First-principles data

ZrHfCo₄Si₄ [No. 12], ε_biax = +2% in the (010) plane by PBEsol -> near-Fermi-level density of states (DOS, window half-width ≈ 0.2 eV) 0.505 states/eV per atom, strain energy Es 11.37 meV/atom, average in-plane stress (tensile positive) 6.767 GPa
NiRuHf₂ [No. 123] by PBEsol -> near-Fermi-level density of states (DOS, window half-width ≈ 0.2 eV) 0.694 states/eV per atom
A-type Nd₂O₃ by r2SCAN -> near-Fermi-level density of states (DOS, window half-width ≈ 0.2 eV) 1.835 states/eV per atom, spin polarization P close to the Fermi level 100 %, maximum spin magnetic moment on a single atom 2.706 μB [lab value: ordered moment 1.87 μB (trigonal A-type, ceramic, for Nd, 0.28 K, neutron powder diffraction)]
ordered InP₀.₂₅Sb₀.₇₅ [No. 156], ε_biax = +0.8% in the (0001) plane by vdW-DF2 -> near-Fermi-level density of states (DOS, window half-width ≈ 0.2 eV) 0.095 states/eV per atom, strain energy Es 0.971 meV/atom, average in-plane stress (tensile positive) 0.501 GPa
Ti₃P₂S₃ [No. 189], ε_biax = -0.5% in the (0001) plane by r2SCAN -> near-Fermi-level density of states (DOS, window half-width ≈ 0.2 eV) 0.207 states/eV per atom
Sn₂TaHfS₈, 2D sheet, in-plane strain: -0.75%, biaxial by LDA -> near-Fermi-level density of states (DOS, window half-width ≈ 0.2 eV) 0.136 states/eV per atom, strain energy Es 1.197 meV/atom, average in-plane stress (tensile positive) -0.714 N/m
WMo [Cmme] by PBEsol -> near-Fermi-level density of states (DOS, window half-width ≈ 0.2 eV) 0.550 states/eV per atom, average vF 7.362 10⁵ m/s
FeNi5 [P-3m1] by r2SCAN -> near-Fermi-level density of states (DOS, window half-width ≈ 0.2 eV) 1.160 states/eV per atom, spin polarization P close to the Fermi level -75.73 %, maximum spin magnetic moment on a single atom 3.056 μB
ordered Sn₀.₇₅Ge₀.₂₅ [No. 115], ε_biax = -0.8% in the (001) plane by PBE -> near-Fermi-level density of states (DOS, window half-width ≈ 0.2 eV) 0.092 states/eV per atom, strain energy Es 0.895 meV/atom, average in-plane stress (tensile positive) -0.533 GPa
HfSiN₂ [No. 123] by r2SCAN+rVV10 -> near-Fermi-level density of states (DOS, window half-width ≈ 0.2 eV) 0.378 states/eV per atom, average vF 7.713 10⁵ m/s
D03 AlCu₃ [No. 225] by r2SCAN -> near-Fermi-level density of states (DOS, window half-width ≈ 0.2 eV) 0.255 states/eV per atom, average vF 12.32 10⁵ m/s, Hill-averaged shear modulus GH 43.42 GPa, polycrystalline Young's modulus (Hill) 118.9 GPa, stiffness matrix element C11 159.7 GPa, stiffness matrix element C12 148.1 GPa [lab value: AlCu3 (bcc, Im-3m): Young's modulus 81.4 GPa (polycrystal, 873 K)]
TaTiGe₂Si₂ [No. 5] by PBEsol -> near-Fermi-level density of states (DOS, window half-width ≈ 0.2 eV) 0.283 states/eV per atom
fluorite-type LuH₂ [No. 225] by PBEsol+SOC -> near-Fermi-level density of states (DOS, window half-width ≈ 0.2 eV) 0.194 states/eV per atom, average vF 7.131 10⁵ m/s
GaIn₂S₃ [No. 71] by PBE -> near-Fermi-level density of states (DOS, window half-width ≈ 0.2 eV) 0.316 states/eV per atom
Pd₂BaP₂ [No. 123] by LAK (remark: doubtful) -> near-Fermi-level density of states (DOS, window half-width ≈ 0.2 eV) 0.277 states/eV per atom
Co₉Fe [No. 187], at 1.5 GPa by WC -> near-Fermi-level density of states (DOS, window half-width ≈ 0.2 eV) 0.970 states/eV per atom, spin polarization P close to the Fermi level -55.24 %, maximum spin magnetic moment on a single atom 2.212 μB